Computed values

| Crystal | Space group | Case | experiment | Theory | Calculated energy gap [eV] |
|---|---|---|---|---|---|
| rhombohedral hafnium zirconium nitride (Hf3ZrN4) | R-3m, no. 166 | under biaxial strain of +1% in the (10-10) plane | - | PBE | 0.00 |
| cubic indium germanate | - | at a pressure of 6 GPa | In2Ge2O7 (C2/m) at ambient pressure: band gap 4.43 eV | r2SCAN | 2.28 |
| rhombohedral GeTiCSn | R3m, no. 160 | - | - | rVV10 | 0.00 |
| orthorhombic zinc bismuth oxide (ZnBi2O6) | Pmn21, no. 31 | - | ZnBi2O6 (P42/mnm): band gap 1.8 eV (approximate, n-type conducting) | HSE06 | 0.65 |
| BaZrTe6 | Amm2 | +1.5% biaxial strain in the (001) plane | - | PBE+D3(BJ) | 0.00 |
| orthorhombic GeSiO4 | Pmmm, no. 47 | using the SnSiO4 cell parameters | - | HSE06@PBE | 2.40 |
| orthorhombic tungsten molybdenum selenide (WMoSe6) | Pmma, no. 51 | at a pressure of 2 GPa | - | r2SCAN | 0.00 |
| rhombohedral AgNiAsCl | R3m, no. 160 | - | - | PBEsol | 0.00 |
| tetragonal hafnium tin selenide (HfSnSe4) | I41/a, no. 88 | - | - | PBEsol | 0.00 |
| Ti2TaVS8 | Cmm2 | +1.5% biaxial strain in the (100) plane | - | r2SCAN | 0.00 |
| rhombohedral ZrSiC2 | R3m, no. 160 | - | - | PBEsol+SOC | 0.92 |
| cubic calcium zirconate | - | - | - | HSE06@PBE | 5.27 |
| rhombohedral NaLiTaNbO6 | R3, no. 146 | under biaxial strain of +1% in the (10-10) plane | - | PBE0@PBE | 5.75 |
| rhombohedral Ge5SiC2 | R3m, no. 160 | (0001)-plane biaxial strain: +2%, cell clamped out of plane | - | r2SCAN | 0.00 |
| double perovskite Ba2CaOsO6 | - | at a pressure of 3 GPa | - | r2SCAN | 0.00 |
| Cd2SSe | Cm | - | - | mBJ | 2.15 |
| orthorhombic Mo2S3Se | Pmm2, no. 25 | under biaxial strain of +1.2% in the (010) plane | Mo2S3Se (alloy, P63/mmc): optical gap 1.79 eV (1 layer, photoluminescence) | HSE06@PBE | 1.13 |
| tetragonal lead metastannate | P4mm, no. 99 | - | PbSnO3 (Fd-3m): band gap 2.8 eV (powder, UV-vis diffuse reflectance) | GW (G0W0@PBE) | 2.49 |
| trigonal scandium aluminum nitride (ScAlN2) | P3m1, no. 156 | - | - | LDA | 3.09 |
| zinc-blende SiGe | - | - | Si0.5Ge0.5 (alloy, amorphous): optical gap 1.45 eV (film, hydrogenated a-Si,Ge:H, about 50 at.% Ge, glow discharge, Tauc plot) | GW (G0W0@PBE) | 1.02 |
| monoclinic SnSi3O8 | C2, no. 5 | using the GeSi3O8 cell parameters | - | HSE06@PBE | 5.40 |
| monoclinic SnGeSiSe6 | P2, no. 3 | under biaxial strain of -0.8% in the (100) plane | - | PBEsol+D3(BJ) | 0.27 |
| orthorhombic zinc metasilicate | Ibam, no. 72 | uniaxial [001] strain of +2.4%, laterally clamped | - | HSE06@PBE | 5.12 |
| rhombohedral Sn3SSe5 | R3, no. 146 | under biaxial strain of +0.75% in the (0001) plane | unstrained Sn3SSe5 (alloy, P-3m1): optical gap 1.41 eV (300 K, piezoreflectance) | PBE+D3(BJ) | 0.40 |
| tetragonal barium zirconium titanium oxide (Ba2ZrTiO6) | P4mm, no. 99 | under biaxial strain of +3% in the (110) plane | unstrained Ba2ZrTiO6 (alloy, Pm-3m): band gap 3.3 eV (diffuse reflectance) | PBE | 1.69 |
| monoclinic scandium aluminum nitride (Sc5Al3N8) | P2/m, no. 10 | Pm ordered phase, 46% dissimilar pairs | - | TPSS | 0.52 |
| tetragonal Al-Pb compound Al2Pb | I4/mmm, no. 139 | - | - | r2SCAN | 0.00 |
| rhombohedral indium aluminum oxide (In3AlO6) | R3, no. 146 | - | - | HSE06 | 3.10 |
| rhombohedral perovskite lanthanum chromite | - | - | LaCrO3 (Pnma): band gap 3.21 eV (powder) | PBE | 1.56 |
| wurtzite indium antimonide | P63mc, no. 186 | - | InSb (sphalerite, F-43m): band gap 0.18 eV (at Γ) | r2SCANh | 0.16 |
| tetragonal InH2F | P4/mmm, no. 123 | -1.5% strain applied along the [001] axis | - | r2SCAN | 0.00 |
| HfTi3Si8 | C222 | -1% biaxial strain in the (001) plane | - | PBEsol | 0.00 |